β-tin Ge [I41/amd] was studied in DFT (PBEsol) (remark: without LO-TO splitting), where its highest Γ-point phonon frequency equals 174 cm-1. Experiment gives Ge (Fd-3m) a highest zone-centre phonon of 300 cm⁻¹ (at room temperature, by Raman spectroscopy, on intrinsic Ge).
Ru3Ni [P-6m2] was studied in DFT (PBEsol) (remark: without LO-TO splitting), where its highest Γ-point phonon frequency equals 285 cm-1.
Within DFT-LDA, MgB2 [P6/mmm] (on the lattice of LuB2) (remark: without LO-TO splitting) is found to have a highest Γ-point phonon frequency of 655 cm-1.
Within PET-OMAD-S (machine-learned potential), CsCl-type CsI [Pm$\bar{3}$m] (remark: without LO-TO splitting) is found to have a highest Γ-point phonon frequency of 54 cm-1. Experiment gives it a highest zone-centre phonon of 63.7 cm⁻¹ (give or take 1.7).
HfNW [P3m1] was studied in SevenNet-0 (machine-learned potential) (remark: without LO-TO splitting), where its highest Γ-point phonon frequency equals 501 cm-1.
InAl2P2As [I-4m2] was studied in PET-OMAD-S (machine-learned potential) (remark: without LO-TO splitting), where its highest Γ-point phonon frequency equals 413 cm-1.
Bi$_{2}$Cs [Fd$\bar{3}$m] was studied in DFT (PBEsol) (remark: without LO-TO splitting), where its highest Γ-point phonon frequency equals 76 cm-1.
Within DFT (PBEsol), half-Heusler GePtTi [F$\bar{4}$3m] (P = 6 GPa) (remark: without LO-TO splitting) is found to have a highest Γ-point phonon frequency of 265 cm-1.
Within PET-OMAD-S (machine-learned potential), rock-salt CTi (+1.6% (110) biaxial strain) (remark: without LO-TO splitting) is found to have a highest Γ-point phonon frequency of 508 cm-1.
zinc-blende BeS [F-43m] (+3% uniaxial strain along [111], other dimensions held) was studied in PET-OMAD-S (machine-learned potential) (remark: without LO-TO splitting), where its highest Γ-point phonon frequency equals 558 cm-1.
Within DFT (PBEsol), NaYSe2 [R-3m] (remark: without LO-TO splitting) is found to have a highest Γ-point phonon frequency of 218 cm-1.
FeNbSb [F$\bar{4}$3m] (P = 12 GPa) was studied in DFT (PBEsol) (remark: without LO-TO splitting), where its highest Γ-point phonon frequency equals 301 cm-1.
Within DFT (PBEsol), C$_{2}$TaTiV [R3m] (remark: without LO-TO splitting) is found to have a highest Γ-point phonon frequency of 684 cm-1.
zinc-blende CdTe [F$\bar{4}$3m] (P = 8 GPa) was studied in DFT (PBEsol) (remark: without LO-TO splitting), where its highest Γ-point phonon frequency equals 180 cm-1. Experimentally, CdTe (F-43m) at ambient pressure has a highest zone-centre phonon of 141 cm⁻¹ (Raman scattering).
argutite (GeO$_{2}$) was studied in DFT (PBE) (remark: without LO-TO splitting), where its highest Γ-point phonon frequency equals 803 cm-1. When it is measured, the highest zone-centre phonon is 873 cm⁻¹ (rutile-type, 300 K, micro-Raman spectroscopy).
AlGaInP$_{3}$ [P3m1] was studied in GFN1-xTB (tight binding) (remark: without LO-TO splitting), where its highest Γ-point phonon frequency equals 379 cm-1.